Computed values

Within LDA, NiPdP (space group No. 189) is found to have a density of states within about 0.2 eV of the Fermi energy of 0.628 states/eV per atom. TiHfPb2O6 (space group No. 107) (pressurized to 7.5 GPa) was studied in GGA-PBEsol, where its softest optical mode frequency at q = 0 (negative if unstable) equals -85.75 cm-1, its mean clamped-ion dielectric constant equals 7.083, its polarization-averaged long-wavelength refractive index equals 2.661 and its refractive index difference ne − no equals -0.047. CuAu-I ordered InGaAs2 (space group P-4m2) was studied in r²SCAN, where its θD^el equals 291.6 K. Within GGA-PBE, In3Lu (space group No. 221) is found to have an average volume per atom of 25 A^3/atom. In the lab, it shows a volume of 23.59 Å³/atom (diffraction). Cu2Ta2P3Cl3 (space group Amm2) was studied in LDA, where its density of states within about 0.2 eV of the Fermi energy equals 0.474 states/eV per atom. Cu3Au-type Pt3Ti (in the unit cell of TiAl3) was studied in SevenNet-0 (machine-learned potential), where its polycrystalline P-wave velocity equals 4.121 km/s, its transverse elastic wave velocity in the polycrystal equals 1.754 km/s and its θD^el equals 235.5 K. Within GGA-PBE, antifluorite Mg2Ge (space group No. 225) is found to have an average volume per atom of 22 A^3/atom. MoSeTe (space group No. 186) was studied in GW (G0W0@PBE), where its calculated minimum direct band gap equals 1.637 eV.